Ge3C (space group P3m1)
functional: DFT-PBE
ΔHf: 0.60 eV atom⁻¹

Nb3CN2 (space group Immm)
functional: PET-OMat-S (machine-learned potential)
ΔHf: -0.83 eV atom⁻¹

Ga5AlP5N (space group Cm, #8)
functional: PBEsol+D3
remark: doubtful: it includes the strain energy of another functional's geometry
ΔHf: -0.39 eV atom⁻¹

TaNbAsP (space group Imm2, #44)
functional: PET-OMat-S (machine-learned potential)
ΔHf: -0.77 eV atom⁻¹

Mg3ZnSe4 (space group Pm-3m)
functional: optB88-vdW
ΔHf: -1.08 eV atom⁻¹

InGaS3 (space group R3c, #161)
functional: PET-OMAD-S (machine-learned potential)
ΔHf: -0.55 eV atom⁻¹

2H-LiNbS2 (space group P63/mmc)
functional: PET-OMat-S (machine-learned potential)
ΔHf: -1.32 eV atom⁻¹

Si2GeN4 (space group P2_1/m, #11)
functional: DFT-PBEsol
remark: doubtful
ΔHf: -0.90 eV atom⁻¹

Tl3Ga3Se5Te (space group Cm, #8)
functional: revPBE+D3(BJ)
remark: doubtful: it includes the strain energy of another functional's geometry
ΔHf: -0.29 eV atom⁻¹

Ta2AsP (space group Imm2, #44)
functional: DFT-PBE
ΔHf: -0.74 eV atom⁻¹

Li2TaNbO6 (space group R3, #146)
functional: DFT (r2SCAN)
remark: doubtful: it includes the strain energy of another functional's geometry
ΔHf: -2.87 eV atom⁻¹

β-Lu2Si2O7
functional: AM05
remark: doubtful: it includes the strain energy of another functional's geometry
ΔHf: -3.17 eV atom⁻¹

TaVTe4Se4 (space group P2, #3)
functional: DFT-PBEsol
remark: doubtful: it includes the strain energy of another functional's geometry
ΔHf: -0.35 eV atom⁻¹

NiClI (space group R3m)
functional: SCAN
remark: doubtful: it includes the strain energy of another functional's geometry
ΔHf: -0.79 eV atom⁻¹

Ta3NbN4O4 (space group Cm, #8)
functional: DFT (r2SCAN)
ΔHf: -2.12 eV atom⁻¹

MgZnGa4O8 (space group F-43m, #216)
functional: DFT-PBE
ΔHf: -1.95 eV atom⁻¹

Cs2PbSnBr3Cl3 (space group Cmmm, #65)
functional: PET-OMAD-S (machine-learned potential)
ΔHf: -1.44 eV atom⁻¹

InGaNAs (space group Pm)
functional: SevenNet-l3i5 (machine-learned potential)
ΔHf: -0.01 eV atom⁻¹

Ti2ZnSi (space group Pmmm, #47)
functional: DFT-PBEsol
ΔHf: -0.49 eV atom⁻¹

α-NaS (space group P-62m)
functional: DFT (r2SCAN)
ΔHf: -1.02 eV atom⁻¹
experimental value: formation enthalpy = -397 kJ/mol for Na2S2 (298 K)

AlB2-type HfB2
functional: DFT (r2SCAN)
ΔHf: -1.07 eV atom⁻¹
experimental value: formation enthalpy = -336.6 kJ/mol (hexagonal, 298 K)

Al2CS (space group R3m)
functional: DFT (LDA)
remark: doubtful: it includes the strain energy of another functional's geometry
ΔHf: -0.51 eV atom⁻¹

TiHfO4 (space group Pmn2_1, #31)
functional: DFT-PBE
ΔHf: -3.25 eV atom⁻¹
experimental value: TiHfO4 (orthorhombic alpha-PbO2 type, disordered, Pbcn): formation enthalpy = -2034 kJ/mol (powder, 298 K, oxide-melt solution calorimetry with tabulated oxide enthalpies)

Zr2SnSiO8 (space group I-4m2)
functional: SevenNet-0 (machine-learned potential)
ΔHf: -2.68 eV atom⁻¹

Ac4O4Br3Cl (space group I4mm)
functional: MACE-MPA-0+D3(BJ) (machine-learned potential)
ΔHf: -3.28 eV atom⁻¹

MgCd2Zn3O6 (space group Pmmm)
functional: DFT-PBEsol
ΔHf: -1.44 eV atom⁻¹

FeAl2B6 (space group R-3m)
functional: revTPSS
remark: doubtful: it includes the strain energy of another functional's geometry
ΔHf: -0.12 eV atom⁻¹

Y3In2Al2GaN8 (space group Cm, #8)
functional: DFT-PBE
remark: doubtful: it includes the strain energy of another functional's geometry
ΔHf: -0.70 eV atom⁻¹

Al4As3Sb (space group Amm2)
functional: DFT-PBE
ΔHf: -0.38 eV atom⁻¹

InAlO3 (space group Cm, #8)
functional: DFT-PBEsol
ΔHf: -2.20 eV atom⁻¹

Bi4Sb4Se6Te5S (space group Pm, #6)
functional: PBE+D3(BJ)
ΔHf: -0.29 eV atom⁻¹

PdPtSn8 (space group C222, #21)
functional: DFT-PBE
remark: doubtful: it includes the strain energy of another functional's geometry
ΔHf: -0.24 eV atom⁻¹